First-principles data

formula, symmetry, functional, result, experiment
Rb3V2Cl9, P63/mmc, HSE06, calculated direct gap E_g^dir 2.57 eV, -
Fr2PaCl6, P-3m1, HSE06, calculated direct gap E_g^dir 3.40 eV, -
K2MgCoF6, P4/mmm, r²SCAN+U, calculated direct gap E_g^dir 3.91 eV, -
RbPa2SbS8, Cm, HSE06, calculated direct gap E_g^dir 1.82 eV; calculated band gap including spin-orbit coupling 1.61 eV; calculated minimum direct band gap with spin-orbit coupling 1.63 eV, -
alpha-Cs2MoO4, Pnma, HSE06, calculated direct gap E_g^dir 6.18 eV; calculated band gap including spin-orbit coupling 6.18 eV, -
RbYS4, P4/nbm, HSE06, calculated direct gap E_g^dir 2.43 eV; calculated band gap including spin-orbit coupling 2.02 eV, -
Ge3SeS2, P21/m, HSE06, calculated direct gap E_g^dir 1.28 eV; calculated band gap including spin-orbit coupling 0.89 eV, -
Ba2V5O9, P4/mmm, HSE06, calculated direct gap E_g^dir 0.97 eV, -
Na2TlReCl8, P2/m, HSE06, calculated direct gap E_g^dir 0.86 eV, -
Sr6Cu3P5, P42mc, HSE06, calculated direct gap E_g^dir 1.85 eV; calculated band gap including spin-orbit coupling 1.78 eV, -
MgO, P3m1, HSE06, calculated direct gap E_g^dir 5.22 eV; calculated band gap including spin-orbit coupling 5.22 eV, "MgO (rock salt, Fm-3m): band gap 7.83 eV; MgO (rock-salt, Fm-3m): band gap 7.8 eV (approximate)"
TlFeF3, Cmmm, HSE06, calculated direct gap E_g^dir 3.07 eV; calculated band gap including spin-orbit coupling 2.87 eV, -